First-principles data

Q: What does RPBE give for galenobismutite (Bi2PbS4) (remark: it relaxed far from the starting structure)?
A: The formation energy is -0.37 eV per atom.

Q: What does B3LYP give for magnetoplumbite (Fe12PbO19)?
A: The formation energy is -1.74 eV per atom.

Task: estimate the r2SCAN result for Sn2P2Se6 (space group P21/c).
Answer: formation energy -0.29 eV per atom

Q: What does PBE+D3 give for Ba3GeS5 (space group Pnma)?
A: The formation energy is -1.71 eV per atom.

Task: estimate the PBE result for Rb3Sb2Br9 (space group P-3m1).
Answer: formation energy -1.16 eV per atom

Q: What does HSE06+D3 give for AuEuSb (space group P63/mmc)?
A: The formation energy is -1.00 eV per atom.

Experimentally, Na2Te (Fm-3m) has a formation enthalpy of -353 kJ/mol, or -1.22 eV/atom (cubic, 298 K).
Task: estimate the MACE-MPA-0 (a learned potential that was trained on PBE), at its own relaxed structure and not DFT's result for Na2Te (space group Fm-3m).
Answer: formation energy -0.95 eV per atom

Measurements on SnMnNi2 (Fm-3m) find a formation enthalpy of -119 kJ/mol (give or take 0.03, by high-temperature direct reaction calorimetry).
Q: What does optB88-vdW give for L21 SnMnNi2?
A: The formation energy is -0.14 eV per atom.

Task: estimate the revPBE+D3 result for Eu3In2P4 (space group Pnnm).
Answer: formation energy -0.90 eV per atom

In experiments on La2O3 (A-type hexagonal, P-3m1), the formation enthalpy is -1793.7 kJ/mol.
Q: What does LAK give for C-type La2O3?
A: The formation energy is -3.70 eV per atom.

Q: What does HSEsol give for Na2CdGe2S6 (space group Cc)?
A: The formation energy is -0.78 eV per atom.

As measured, V5Si3 (I4/mcm) has a formation enthalpy of -110.4 kcal/mol (298 K).
Q: What does r2SCAN give for V5Si3 (space group I4/mcm)?
A: The formation energy is -0.62 eV per atom.

Task: estimate the RPBE result for YbIn3 (space group Pm-3m).
Answer: formation energy -0.32 eV per atom

Measurements on AlN (hexagonal, P63mc) find a formation enthalpy of -318 kJ/mol, or -1.65 eV/atom (298.15 K).
Q: What does vdW-DF3-opt2 give for AlN (space group F-43m)?
A: The formation energy is -1.57 eV per atom.

Q: What does vdW-DF2 give for tetragonal TlInTe2 (space group I4/mcm)?
A: The formation energy is -0.39 eV per atom.

Q: What does r²SCAN+rVV10 give for AlTi4N3 (space group P63/mmc)?
A: The formation energy is -1.70 eV per atom.

Task: estimate the LDA result for cubic Laves phase Ir2Lu.
Answer: formation energy -0.80 eV per atom

Task: estimate the revPBE+D3 result for CuDyGe (space group P63mc).
Answer: formation energy -0.72 eV per atom

Measurements on Zn3As2 (P42/nmc) find a formation enthalpy of -0.282 eV/atom.
Task: estimate the vdW-DF3-opt2 result for Zn3As2 (space group P42/nmc).
Answer: formation energy -0.12 eV per atom

When V2MgO6 (C2/m) is measured, the formation enthalpy is -526.19 kcal/mol, or -2.5353 eV/atom (298 K).
Q: What does vdW-DF-cx give for brannerite-type V2MgO6?
A: The formation energy is -2.55 eV per atom.

Experimentally, In2O3 (Ia-3) has a formation enthalpy of -221.3 kcal/mol (298 K).
Task: estimate the vdW-DF3-opt2 result for bixbyite In2O3 (space group Ia-3).
Answer: formation energy -1.74 eV per atom

Task: estimate the rVV10 result for α-Sb5O7I.
Answer: formation energy -1.32 eV per atom

Q: What does RPBE give for EuVO4 (space group I41/amd)?
A: The formation energy is -2.59 eV per atom.

Task: estimate the revPBE+D3 result for CrSb2 (space group Pnnm) (remark: D3 may have made this false).
Answer: formation energy -0.15 eV per atom

Measurements on B6P (R-3m) find a formation enthalpy of -129.7 kJ/mol, or -0.19204 eV/atom (298 K, from white phosphorus; uncertainty up to 25 kcal/mol; assumed Debye temperature used, vapour equilibrium).
Q: What does vdW-DF2 give for B6P (space group R-3m)?
A: The formation energy is -0.31 eV per atom.

Q: What does PBEsol give for LaAuSb2 (space group P4/nmm)?
A: The formation energy is -0.81 eV per atom.

As measured, InSb (F-43m) has a formation enthalpy of -30.5 kJ/mol (zincblende, 300 K).
Q: What does revPBE give for zinc-blende InSb (space group F-43m)?
A: The formation energy is -0.15 eV per atom.

Q: What does BEEF-vdW give for wolframite TaInO4?
A: The formation energy is -2.36 eV per atom.

Measurements on MnSiO3 (triclinic, P-1) find a formation enthalpy of -1320 kJ/mol (298 K).
Task: estimate the HSE06 result for MnSiO3 (space group P21/c).
Answer: formation energy -2.56 eV per atom

Task: estimate the r²SCAN+D4 result for BiPS4 (space group Ibca).
Answer: formation energy -0.39 eV per atom

Task: estimate the HSE06 result for BaIrO3 (space group Pm-3m).
Answer: formation energy -1.51 eV per atom

When TiCo2Si (Fm-3m) is measured, the formation enthalpy is -245 kJ/mol (give or take 0.018, at 298 K, by direct synthesis calorimetry).
Task: estimate the r2SCAN result for full-Heusler TiCo2Si.
Answer: formation energy -0.69 eV per atom